Calculated properties

NiCu4 [I4/m] was studied in PBEsol (remark: without LO-TO splitting), where its highest Γ-point phonon frequency equals 250 cm^-1.
antiperovskite SnSr₃O was studied in LDA, where its lowest optical phonon frequency at Γ (imaginary shown as negative) equals 85.14 cm^-1.
Within r2SCAN, Ga2TaNbO8 [Cm] is found to have a calculated energy gap of 4.16 eV.
GaVTa [Imma] (under biaxial strain of +1% in the (100) plane) was studied in HSE06, where its calculated energy gap equals 0.00 eV.
Nb₂TaSiC₄ [P3m1] was studied in rev-vdW-DF2, where its formation enthalpy equals 0.02 eV atom⁻¹.
InK₂I₅ [C2] was studied in mBEEF, where its formation enthalpy equals -1.23 eV atom⁻¹.
Within r²SCAN+D3(BJ), Ga₂SeS [P3m1] (+1% uniaxial strain parallel to [11̄00]) is found to have a lattice parameter a of 3.693 Å, a c of 15.74 Å, a crystal density of 4.500 g/cm³, a mean nearest-neighbour (NN) spacing of 2.393 Å, a minimum first-shell distance around Ga of 2.354 Å and a maximum first-shell bond length around gallium of 2.439 Å.
InZrY [P6₃/mmc] was studied in HSE06, where its formation enthalpy equals -0.28 eV atom⁻¹.
Lu2O2S [P63/mmc] was studied in HSE06, where its calculated energy gap equals 4.08 eV. Measurements on Lu2O2S (P-3m1) find an optical gap of 4.48 eV (at an unstated temperature, by diffuse reflectance, on a powder).
BaHN [Pnma] was studied in PBEsol, where its Debye characteristic temperature from elastic data equals 233.0 K.
Within PBEsol, TiZr [P21/m] (on the lattice of TiTa) is found to have a calculated energy gap of 0.00 eV.
Within PBEsol, Co₂CuAgO₄ [P6̄m2] is found to have a calculated minimum direct band gap of 0.506 eV.
HgTl₂SiSe₄ [I4̄2m] (P = 0.5 GPa) was studied in r2SCAN, where its average volume per atom equals 27.3 A^3/atom.
Within PBEsol+DMFT, Mo₄VNb [Cmmm] is found to have a largest long-lived d-shell local moment in the paramagnetic state of 0.123 μB, a highest instantaneous on-site magnetic moment of the d electrons of 1.847 μB and a quasiparticle mass enhancement 1/Z of 1.134.
Within HSE06, Nb₂SiP [P4mm] is found to have a lowest optical phonon frequency at Γ (imaginary shown as negative) of 95.53 cm^-1.
Ti6PtAg [Pm-3] was studied in PBEsol (remark: without LO-TO splitting), where its highest Γ-point phonon frequency equals 293 cm^-1.
CdK₂Rb₂Sb₂ [R3̄m] was studied in r2SCAN, where its crystal density equals 3.032 g/cm³, its mean nearest-neighbour (NN) spacing equals 3.217 Å, its lattice parameter a equals 6.227 Å, its c equals 29.60 Å and its average Sb-site bond length (first coordination sphere) equals 2.665 Å.
In₃Al₃Fe₄Mn₂ [I4/mmm] was studied in HSE06, where its N(E) within ~0.4 eV of E_F equals 0.302 states/eV per atom, its spin polarization around the Fermi energy equals -8.64 % and its maximum atom-resolved spin moment equals 4.291 μB.
Zn₄AuHf [P6/mmm] was studied in r2SCAN, where its N(E) within ~0.2 eV of E_F equals 0.341 states/eV per atom, its isotropically averaged Drude plasma energy equals 5.826 eV, its intraband plasma energy for polarisation parallel to the basal plane equals 5.214 eV, its unscreened plasma frequency along c equals 6.889 eV, its directionally averaged resistivity–mean free path product equals 11.60 10⁻¹⁶ Ω m² and its basal-plane ρλ equals 13.73 10⁻¹⁶ Ω m².
Sn₃Fe₃Ru₃TiHf₂ [Imm2] was studied in PBEsol, where its calculated energy gap equals 0.00 eV.
Ga₃InN₄ [P4̄m2] (+1.5% uniaxial strain parallel to [100]) was studied in MN15-L, where its calculated minimum direct band gap equals 1.099 eV. Measurements on Ga3InN4 (alloy, P63mc) find a band gap of 2.55 eV (film, 105 nm, 295 K, optical transmission).
CdMgGe₂P₃As [P1] (+1.5% uniaxial strain parallel to [010]) was studied in PET-OMAD-S (machine-learned potential), where its average volume per atom equals 22.7 A^3/atom.
Within SevenNet-0+D3(BJ) (machine-learned potential), Be₂HgCd₂S₅ [R3m] is found to have a formation enthalpy of -0.59 eV atom⁻¹.
Within HSE03, GaZnZr₂Sc₄C₂ [I4/mmm] is found to have an average volume per atom of 17.9 A^3/atom.